Computed values

We ran DFT (r2SCAN) on SbB3O6 [C2] and found that its shear modulus of elasticity is 40 GPa and its Young's modulus is 98 GPa.
We ran r²SCAN+rVV10 on the (001) surface of Cs2HgZn2SiTe6 [C2/c] and found that its surface formation energy is 0.2 J/m².
We ran DFT (r2SCAN) on FeCoNi2 [I4/mmm] and found that its total magnetic moment per atom is 1.5 Bohr magnetons per atom.
We ran AMSET without the carriers' screening of phonons (r²SCAN's bands fitted to HSE06's, with spin-orbit coupling) on Ca6PbN2Se [Fm-3m] (temperature: 600, bands: hse06, carriers: holes, doping: 19) and found that its hole mobility at 600 K (AMSET) is 46 cm² V⁻¹ s⁻¹, its hole drift mobility along the second-best axis at T = 600 K from AMSET is 46 cm² V⁻¹ s⁻¹, its polar optical phonon (POP) fraction of intrinsic hole scattering at 600 K is 99 %, its intrinsic hole–polar-phonon scattering rate at 600 K is 147.9 per ps, its μh (p = 10¹⁹ cm⁻³, 600 K, AMSET) is 42 cm² V⁻¹ s⁻¹ and its p-type conductivity at p = 10¹⁹ cm⁻³ and 600 K (AMSET) is 67 S/cm.
We ran r²SCAN, from the optical spectrum on D022 HfAl3 [I4/mmm] and found that its Drude plasma energy ħω_p is 5.01 eV.
We ran r²SCAN+rVV10 on orthorhombic InS [Pnnm] and found that its cell volume per atom is 24 Å3/atom. As measured, it has a volume of 23.29 Å³/atom (diffraction).
We ran DFT (r2SCAN) on a Na2IrTaO6(110) slab [P21/c] and found that its surface formation energy is 1.2 J/m².
We ran Boltzmann equation in r²SCAN+rVV10 on OsAsS [P21] and found that its ratio of coherence conductivity κc to total lattice thermal conductivity κL at 300 K (BTE with the r2SCAN functional) is 0.18 %, its max-to-min anisotropy ratio of the phonon thermal conductivity at 300 K from r²SCAN BTE calculations is 1.13, its lattice thermal conductivity along the least conductive direction at 300 K (BTE, r2SCAN) is 34.19 W/(m·K), its r2SCAN Boltzmann-equation mean phonon linewidth relative to frequency at 300 K is 0.25 % and its isotropically averaged lattice contribution to the thermal conductivity at 300 K (vdW-corrected r2SCAN) is 36.3 W/(m·K).
We ran r²SCAN+rVV10 on TlHf3S6 [P-3m1] and found that its shear modulus of elasticity is 23 GPa and its Young's modulus is 59 GPa.
We ran DFT (r2SCAN) on Sc3MgB8 [P6/mmm] and found that its shear modulus of elasticity is 168 GPa and its Young's modulus is 386 GPa.
We ran HSE06, on the structure from r²SCAN+rVV10 on HfSnS3 [Pnma] and found that its optical dielectric constant ε∞ calculated with HSE06 is 7.50.
We ran hybrid DFT (HSE06) on CAsOF7 [P21/m] and found that its calculated VBM–CBM gap is 7.4 eV.
We ran r²SCAN+rVV10 on the (001) surface of Sr9HO8 [I4/mmm] and found that its surface formation energy is 0.5 J/m².
When Nd2Ti2O7 [P21] is calculated with DFT (r2SCAN), the cell volume per atom is 12 Å3/atom. As measured, it has a volume of 12.25 Å³/atom (diffraction).
We ran r²SCAN+rVV10 on Cs4CdPdTe4 [Ibam] and found that its cell volume per atom is 44 Å3/atom.
We ran r²SCAN+rVV10 on Rb2GeBr6 [Fm-3m] and found that its shear modulus of elasticity is 9 GPa and its Young's modulus is 24 GPa.